DFT results

PbThO4 (I41/a, no. 88) by hybrid DFT (HSE06) → E_f -2.34 eV atom⁻¹
SrCaSi (Pnma, no. 62) by DFT (r2SCAN) → volume per atom 30.3 Å³/atom [lab value: volume 30.63 Å³/atom (diffraction)]
Ti2V3P3 (P63/mcm) by DFT (r2SCAN) → magnetic moment 0.00 Bohr magnetons per atom
LaLuOs4B4 (F222, no. 22) by DFT (r2SCAN) → elastic shear modulus 55 GPa, tensile modulus 151 GPa
Cs2CuB2O5 (Cc) by r2SCAN+rVV10 → highest magnetic moment on any atom 0.68 μ_B, magnetization 0.00 T, E(lowest non-FM order) − E(FM) -2 meV per magnetic atom
Ti2MnFe (Fm-3m, no. 225) by DFT (r2SCAN) → crystal density 6.09 g/cm³, cohesive energy of the solid 4.47 eV atom⁻¹, DOS at the Fermi level 1.01 per eV per atom
Li7Pd2As3 (P3m1, no. 156) by DFT (r2SCAN) → calculated energy gap 0.00 eV
MnPdAs (P-62m, no. 189) by DFT (r2SCAN) (remark: the magnetic order is undecided) → magnetization 0.98 T, absolute value of the spin polarization at EF 75 %, E(lowest non-FM order) − E(FM) 4 meV per magnetic atom
Ba2CuPdO4 (Amm2, no. 38) by DFT (r2SCAN) → volume per atom 16.9 Å³/atom
NpPdAuGe2 (I-4m2, no. 119) by DFT (PBE) → crystal density 11.67 g/cm³, signed distance to the hull of all other phases (positive above) 46 meV/atom, cohesive energy of the solid 4.20 eV atom⁻¹, DOS at the Fermi level 0.78 per eV per atom
BiO(IO3) (bismuthyl iodate) (P21, no. 4) by r2SCAN with spin-orbit coupling → valley splitting at the valence band maximum (r2SCAN) 0.000 meV
Zr6CuSn (Fm-3m, no. 225) by DFT (PBEsol) → E_f -0.25 eV atom⁻¹